Calculated properties

NaCuFe2O4 in P-3m1 was studied in r2SCAN+U, where its average volume per atom equals 11.0 Å³ per atom.
Within GGA-PBE, CaPtAl in Pnma is found to have an average volume per atom of 20.3 Å³ per atom. As measured, it has a volume of 19.82 Å³/atom (293 K, diffraction).
Within r2SCAN+rVV10, Rb2NaYF6 in I4/m is found to have an average volume per atom of 16.8 Å³ per atom. In the lab, Rb2NaYF6 (Fm-3m) shows a volume of 17.59 Å³/atom (diffraction).
BaHfN2 in P4/nmm was studied in GGA-PBE, where its average volume per atom equals 18.2 Å³ per atom.
YbZn2Sb2 in P-3m1 was studied in r2SCAN+rVV10, where its average volume per atom equals 24.6 Å³ per atom.
Within r²SCAN, KLaRu2O6 in Imm2 is found to have an average volume per atom of 12.1 Å³ per atom.
Ni2Co2O5 in C2/m was studied in r2SCAN+U, where its average volume per atom equals 9.9 Å³ per atom.
Within r2SCAN+U, Mg2Ni3O8 in C2/m (no spin) is found to have an average volume per atom of 10.2 Å³ per atom.
RbAlH2 in Cmcm was studied in HSE06, where its average volume per atom equals 21.5 Å³ per atom.
Within GGA-PBE, Ho3Tl2 in P4/mbm is found to have an average volume per atom of 28.8 Å³ per atom.
Within r2SCAN+U, Li2Fe2MoO5 in P-1 is found to have an average volume per atom of 9.7 Å³ per atom.
Within r2SCAN+rVV10, NaLaVO4 in P4/nmm is found to have an average volume per atom of 12.7 Å³ per atom.
Within r²SCAN, RbSn in P-43m is found to have an average volume per atom of 46.8 Å³ per atom. In the lab, RbSn (I41/acd) shows a volume of 41.50 Å³/atom (295 K, diffraction).
Within GGA-PBEsol, NaPd2H2 in P-3m1 is found to have an average volume per atom of 10.9 Å³ per atom.
Ca2Lu2O5 in Cmcm was studied in r²SCAN, where its average volume per atom equals 13.5 Å³ per atom.
Within GGA-PBE, MoS2Cl3 in Immm is found to have an average volume per atom of 25.5 Å³ per atom.